triclinic CsVSSe2 [P-1], (010) surface, 13.1 Å film by r²SCAN+rVV10 => E_vac − E_CBM 2.87 eV
monoclinic W3Mo2S5Se5 [Cm], atomically thin sheet, 2 layers by rVV10 (remark: doubtful) => E_vac − E_CBM 4.00 eV
trigonal Mn2GeI6 [P-31m], atomically thin sheet, 2 layers by SCAN+rVV10 (remark: not the ground state) => E_vac − E_CBM 3.50 eV
tetragonal AgCd2GaS4 [I-42m], (100) surface, 5.7 Å film by DFT (r2SCAN) => E_vac − E_CBM 4.47 eV
PbSnS3 [Pnma], (010) surface, 3.9 Å film by DFT (r2SCAN) => E_vac − E_CBM 3.52 eV
monoclinic SnSe (tin(II) selenide) [P2_1/m], atomically thin sheet, 4 layers by DFT (r2SCAN) (remark: doubtful: the cells may differ in a second way, such as a distortion that only some of them made, so their differences needn't come from the stated change) => E_vac − E_CBM 3.54 eV [measured: SnSe (orthorhombic (GeS-type, Pnma)): electron affinity = 4.03 eV ((100) face, photoemission plus optical absorption)]
orthorhombic CdHgAsBr [Pmma], atomically thin sheet, 1 layer by HSE06+D3 => E_vac − E_CBM 3.74 eV
Ca2MgPAs [Cmc21], (100) surface, 8.4 Å film by HISS => E_vac − E_CBM 2.80 eV
monoclinic Hg3S2Se [Cc], (010) surface, 12.7 Å film by rMS-RPBEl => E_vac − E_CBM 4.78 eV
CsKPdH4 [I-4m2], (100) surface, 6.1 Å film by HISS+SOC => E_vac − E_CBM 1.08 eV
ZnBi2F12, point defect O_F (site 2 of 6) in a sheet, 8.33% O by r²SCAN+D3(BJ) => E_vac − E_CBM 8.40 eV
O3-sodium cobalt oxide [R-3m], (11-20) surface, 8.7 Å film by DFT (PBEsol) (remark: doubtful) => E_vac − E_CBM 3.53 eV
tetragonal PbSnSe2 [P4/nmm], (100) surface, 4.4 Å film by rev-vdW-DF2 => E_vac − E_CBM 3.55 eV
Sn2PtS4Se2, neutral point defect Va_Sn (next to 3 S and 3 Se) in a sheet, 27-atom cell by HSE12 (remark: doubtful) => E_vac − E_CBM 5.11 eV
orthorhombic HfO2 (hafnium dioxide) [Pmn2_1], (100) surface, 6.8 Å film by MS1 => E_vac − E_CBM 1.82 eV [measured: HfO2 (phase not stated): electron affinity = 2.7 eV]
orthorhombic Sr2CdSb2 [Cmc2_1], (100) surface, 4.7 Å film by DFT (r2SCAN) => E_vac − E_CBM 3.15 eV
TlSe-type InGaTe2 [I4/mcm], (100) surface, 12.4 Å film by HISS => E_vac − E_CBM 4.90 eV
tetragonal HfMoO4 [I4_1/amd], (110) surface, 3.5 Å film by DFT (PBEsol) => E_vac − E_CBM 3.30 eV
monoclinic VPtSSe3 [Cm], atomically thin sheet, 1 layer by HSE12s (remark: doubtful: this k-mesh is coarse for a metal) => E_vac − E_CBM 5.13 eV
Ca3SnSe4, (110) film, about 12 Å thick ({100} on the underlying cubic axes) by DFT (PBEsol) => E_vac − E_CBM 2.76 eV
Rb2MgCdF6 [Fm-3m], (110) surface, 9.0 Å film by HSE12s => E_vac − E_CBM 3.49 eV
monoclinic B4PAs2Sb [Cm], (010) surface, 6.8 Å film by DFT (PBEsol) => E_vac − E_CBM 4.87 eV
tetragonal Ga2SiSe [I-42d], (110) surface, 10.0 Å film by DFT (PBEsol) => E_vac − E_CBM 4.33 eV
CaMgSb2, film with its surfaces parallel to the (100) planes, about 9 Å thick ({100} on the underlying tetragonal axes) by DFT (r2SCAN) => E_vac − E_CBM 3.61 eV